Simulation summary

Q: What does r²SCAN+rVV10 give for orthorhombic SiOSe [Cmc2$_1$]?
A: The E$_f$ is -1.71 eV/atom.

Task: estimate the DFT (r2SCAN) result for tetragonal intermetallic CaYPd$_4$Au$_2$ [P4/mmm].
Answer: E$_f$ -0.78 eV/atom

Q: What does DFT (r2SCAN) give for cubic Li$_3$NbS$_4$ (lithium niobium sulfide) [P$\bar{4}$3m]?
A: The E$_f$ is -1.33 eV/atom.

Q: What does DFT (r2SCAN) give for hexagonal BaPb$_4$P$_3$O$_{13}$H [P6$_3$]?
A: The E$_f$ is -2.18 eV/atom.

Q: What does DFT (r2SCAN) give for GdCo3B2 [P6/mmm]?
A: The E$_f$ is -0.37 eV/atom.

Q: What does r²SCAN+rVV10 give for tetragonal KCuZnTe$_2$ (potassium copper zinc telluride) [I$\bar{4}$m2]?
A: The E$_f$ is -0.62 eV/atom.

Q: What does DFT-PBEsol give for Ti2OsRh [Fm-3m]?
A: The E$_f$ is -0.70 eV/atom.

Q: What does DFT (r2SCAN) give for cubic intermetallic LaAuPb [F$\bar{4}$3m]?
A: The E$_f$ is -0.87 eV/atom.

Q: What does DFT (r2SCAN) give for trigonal PtGe$_2$O$_6$ [P$\bar{3}$1m]?
A: The E$_f$ is -1.34 eV/atom.

Q: What does DFT (r2SCAN) give for orthorhombic BiAlO$_3$ (bismuth aluminum oxide) [Amm2]?
A: The E$_f$ is -2.27 eV/atom.

Q: What does DFT (r2SCAN) give for langasite-type ZrGa$_5$La$_3$O$_{14}$?
A: The E$_f$ is -2.88 eV/atom.

Q: What does DFT (r2SCAN) give for monoclinic Bi$_3$LaO$_4$S$_2$ [Pc]?
A: The E$_f$ is -1.64 eV/atom.

In the lab, V2O5 (Pmmn) shows a formation enthalpy of -373 kcal/mol (298 K).
Task: estimate the r²SCAN+rVV10 result for monoclinic V$_2$O$_5$ (vanadium oxide) [C2/c].
Answer: E$_f$ -2.48 eV/atom

Experimentally, Al2Cu (I4/mcm) has a formation enthalpy of -9.75 kcal/mol (298 K).
Q: What does r²SCAN+rVV10 give for θ-Al$_2$Cu [I4/mcm]?
A: The E$_f$ is -0.15 eV/atom.

Task: estimate the DFT (r2SCAN) result for trigonal LiLuSe$_2$ (lithium lutetium selenide) [P3m1].
Answer: E$_f$ -1.88 eV/atom

Q: What does DFT (r2SCAN) give for rhombohedral NaAgBr$_2$ (sodium silver bromide) [R$\bar{3}$m]?
A: The E$_f$ is -1.12 eV/atom.

Experimentally, BeAl2O4 (Pnma) has a formation enthalpy of -2301 kJ/mol (298 K, Kubaschewski's thermochemical tables).
Q: What does DFT (r2SCAN) give for BeAl2O4 [R32]?
A: The E$_f$ is -3.09 eV/atom.

Task: estimate the HSE06+D3 result for cubic HgBeF$_2$ (mercury beryllium fluoride) [Fd$\bar{3}$m].
Answer: E$_f$ -2.25 eV/atom

Q: What does DFT (r2SCAN) give for orthorhombic intermetallic La$_2$InAl$_2$Sn [Imm2]?
A: The E$_f$ is -0.65 eV/atom.

Task: estimate the DFT (r2SCAN) result for BaGa2GeSe6 [P1].
Answer: E$_f$ -0.99 eV/atom

Task: estimate the DFT (r2SCAN) result for orthorhombic ZnAl$_2$As$_4$ (zinc aluminum arsenide) [Pna2$_1$].
Answer: E$_f$ -0.40 eV/atom

Task: estimate the DFT (r2SCAN) result for hexagonal Lu$_3$YB$_4$ (lutetium yttrium boride) [P$\bar{6}$m2].
Answer: E$_f$ -0.53 eV/atom

Task: estimate the DFT (r2SCAN) result for cubic Mo$_3$Li$_3$Na$_4$O$_{12}$Cl [P$\bar{4}$3n].
Answer: E$_f$ -2.24 eV/atom

Task: estimate the DFT (r2SCAN) result for tetragonal intermetallic ThIr$_2$Zn$_2$ [I4/mmm].
Answer: E$_f$ -0.58 eV/atom

Task: estimate the DFT (r2SCAN) result for cubic intermetallic Mn$_2$VGa [Fm$\bar{3}$m].
Answer: E$_f$ -0.31 eV/atom

Q: What does DFT (r2SCAN) give for cubic Cs$_2$SiCl$_6$ [Fm$\bar{3}$m]?
A: The E$_f$ is -1.81 eV/atom.

Q: What does DFT (r2SCAN) give for monoclinic Li$_5$NiCuSi$_2$ (lithium nickel copper silicide) [P2$_1$/m]?
A: The E$_f$ is -0.28 eV/atom.

Q: What does DFT (r2SCAN) give for trigonal intermetallic NbRe$_2$ [P$\bar{3}$m1]?
A: The E$_f$ is -0.08 eV/atom.

Q: What does DFT (r2SCAN) give for V3OsSi4 [R3]?
A: The E$_f$ is -0.47 eV/atom.

Task: estimate the DFT-PBE result for Hf3CdC [Pm-3m].
Answer: E$_f$ -0.40 eV/atom

Experimentally, AgSbS2 (phase not stated) has a formation enthalpy of -103 kJ/mol (298 K, EMF).
Q: What does r²SCAN+rVV10 give for monoclinic AgSbS$_2$ [C2/c]?
A: The E$_f$ is -0.24 eV/atom.

Measurements on Al3Na5F14 (P4/mnc) find a formation enthalpy of -7580 kJ/mol (298 K, thermochemical tables).
Q: What does DFT (r2SCAN) give for chiolite (Al$_3$Na$_5$F$_{14}$)?
A: The E$_f$ is -3.52 eV/atom.